DFT results

compound	space group	system	method	remark	result	experiment
hexagonal ZrCl3	#193	-3.6% (10-10) biaxial strain	PBE+D3(BJ)	doubtful: the average over energy may be far from the value at the Fermi level itself, and can even change the other way	density of states within about 0.2 eV of the Fermi level 0.358 states/eV per atom	-
AlB2-type TaB2	P6/mmm	-	r²SCAN	-	density of states within about 0.2 eV of the Fermi level 0.318 states/eV per atom; mean Fermi velocity 9.110 10⁵ m/s	-
orthorhombic BaIn2Al2	#44	+3.6% (001) biaxial strain	PBEsol+SOC	-	density of states within about 0.2 eV of the Fermi level 0.344 states/eV per atom	-
tetragonal YMnC	#129	-	r²SCAN	-	density of states within about 0.2 eV of the Fermi level 0.730 states/eV per atom	-
orthorhombic RuFe4	#69	-	GGA-PBEsol	-	density of states within about 0.2 eV of the Fermi level 0.976 states/eV per atom; spin polarisation near the Fermi level 14.23 %; largest spin moment on one atom 2.360 μB	-
Hf2ZrMoN4	P3m1	-	r2SCAN+rVV10	-	density of states within about 0.2 eV of the Fermi level 0.371 states/eV per atom	-
Ta2NbN3	P-6	-2.25% biaxial strain in the (10-10) plane	GGA-PBE	doubtful	density of states within about 0.2 eV of the Fermi level 0.109 states/eV per atom	-
FeCl2	R-3m	+0.75% biaxial strain in the (0001) plane	rev-vdW-DF2	-	density of states within about 0.2 eV of the Fermi level 0.838 states/eV per atom; mean Fermi velocity 1.437 10⁵ m/s; spin polarisation near the Fermi level -100 %; largest spin moment on one atom 3.502 μB; energy relative to the unstrained cell 0.483 meV/atom; mean in-plane stress, positive in tension 0.648 GPa	unstrained FeCl2 (hexagonal, R-3m): ordered moment = 4.4 μB (for Fe, neutron diffraction)
trigonal NbMo2CN2	#156	-	LDA	-	density of states within about 0.2 eV of the Fermi level 0.327 states/eV per atom	-
monoclinic Co3Al4	#12	-	GGA-PBE	-	density of states within about 0.2 eV of the Fermi level 0.893 states/eV per atom	-
trigonal AgAl	#156	constrained to the CoAl lattice	GGA-PBEsol	-	density of states within about 0.2 eV of the Fermi level 0.233 states/eV per atom; mean Fermi velocity 7.360 10⁵ m/s; Drude plasma energy (mean over directions) 6.565 eV; Drude plasma energy (in the basal plane) 6.498 eV; Drude plasma energy (along c) 6.698 eV; resistivity times mean free path, ρλ (mean over directions) 11.39 10⁻¹⁶ Ω m²	-
monoclinic Nb2Mo2Se5S	#6	+2.4% (001) biaxial strain	r2SCAN+rVV10	doubtful: the average over energy may be far from the value at the Fermi level itself, and can even change the other way	density of states within about 0.2 eV of the Fermi level 0.365 states/eV per atom	-
monoclinic TaNbCN	#6	uniaxially strained by +1.5% along [100]	r²SCAN	-	density of states within about 0.2 eV of the Fermi level 0.505 states/eV per atom; energy relative to the unstrained cell 1.047 meV/atom; uniaxial stress, positive in tension 1.834 GPa	-
trigonal PtCo5Pd2	#156	-	LDA	-	density of states within about 0.2 eV of the Fermi level 0.942 states/eV per atom; spin polarisation near the Fermi level -42.53 %; largest spin moment on one atom 1.763 μB	-
tetragonal InAuSb2	#115	-	LDA	-	density of states within about 0.2 eV of the Fermi level 0.572 states/eV per atom; mean Fermi velocity 6.136 10⁵ m/s; elastic constant C11 70.44 GPa; elastic constant C12 49.43 GPa; elastic constant C13 53.80 GPa; elastic constant C33 48.36 GPa	-
TaWSe4	-	2D sheet, under an in-plane biaxial strain of +0.75%	r²SCAN	-	density of states within about 0.2 eV of the Fermi level 0.466 states/eV per atom	-
orthorhombic NbWMo2	#35	-	GGA-PBEsol	-	density of states within about 0.2 eV of the Fermi level 0.481 states/eV per atom; mean Fermi velocity 6.866 10⁵ m/s	-
CuBiTe2	R-3m	-	r²SCAN	-	density of states within about 0.2 eV of the Fermi level 0.259 states/eV per atom; mean Fermi velocity 6.105 10⁵ m/s	-
NiAs-type TiAs	#194	-	r²SCAN	-	density of states within about 0.2 eV of the Fermi level 0.792 states/eV per atom; mean Fermi velocity 2.779 10⁵ m/s	-
tetragonal MnCo3	#123	-	GGA-PBE	-	density of states within about 0.2 eV of the Fermi level 1.186 states/eV per atom; mean Fermi velocity 2.056 10⁵ m/s; spin polarisation near the Fermi level -27.55 %; largest spin moment on one atom 2.871 μB	Co0.75Mn0.25 (alloy, Fm-3m): ordered moment = 0.6 μB (for Co, average moment)
hexagonal WZrS4	#187	+1.5% (0001) biaxial strain	GFN1-xTB (tight binding)	doubtful: it relaxed to a cell whose proportions differ from the given one's by over 8%	density of states within about 0.2 eV of the Fermi level 0.199 states/eV per atom; energy relative to the unstrained cell 5.003 meV/atom; mean in-plane stress, positive in tension 2.753 GPa	-
TaNBr	Cmmm	-	GGA-PBEsol	-	density of states within about 0.2 eV of the Fermi level 0.449 states/eV per atom	-
tetragonal CaMgHf2P4	#123	-	GGA-PBE	doubtful	density of states within about 0.2 eV of the Fermi level 0.237 states/eV per atom	-
TiW2NbSi4	Pmm2	+2% uniaxial strain along [010], other dimensions held	BLYP	doubtful: it relaxed to a cell whose proportions differ from the given one's by over 8%	density of states within about 0.2 eV of the Fermi level 0.587 states/eV per atom; energy relative to the unstrained cell 4.630 meV/atom; uniaxial stress, positive in tension 4.517 GPa	-